Simulation summary

Calculations on MgIrP2 (R3m, #160) (under 1 GPa) with DFT-PBE yield a calculated VBM–CBM gap of 0.00 eV. With DFT-PBE, we obtain for InGa3Al2As6 (C2, #5) an orientationally averaged effective hole mass (harmonic average) of 0.094 mₑ. With SevenNet-0 (machine-learned potential), we obtain for ScAlO3 (R3m, #160) a formation energy from the elements of -3.29 eV per atom. Calculations on SiP (C2/m, #12) with DFT (LDA) yield an average volume per atom of 19.1 Å³/atom. As measured, SiP (Cmc21) has a volume of 20.64 Å³/atom (293 K, diffraction). Calculations on Pb2TiSnO6 (P4mm, #99) (-1% [110] uniaxial strain) with DFT (LDA) (remark: doubtful: it relaxed to a cell whose proportions differ from the given one's by over 8%) yield an average volume per atom of 12.8 Å³/atom. Calculations on In2Ga2SSe3 (P3m1, #156) with MACE-MPA-0+D3(BJ) (machine-learned potential) (remark: without LO-TO splitting) yield a highest-frequency Γ mode without LO–TO splitting of 291 cm⁻¹. Calculations on HfZr2Nb2N5 (R3m, #160) (under 16 GPa) with DFT-r2SCAN yield a relative volume change of -4.896 %. Calculations on SnPbGeSi (Pmm2, #25) (biaxial ε_∥ = -3%, (001) plane) with PET-OMAD-S (machine-learned potential) yield an E(ε) − E(0) of 11.46 meV/atom and an average in-plane stress (σ_xx + σ_yy)/2 (tensile > 0) of -2.178 GPa.